Experiment gives unstrained AuAl2 (Fm-3m) a volume of 18.00 Å³/atom (diffraction). With PBEsol, we obtain for purple plague (AuAl2) (Fm-3m) (+1.2% biaxial strain in the (001) plane) a V/N of 18 A^3/atom.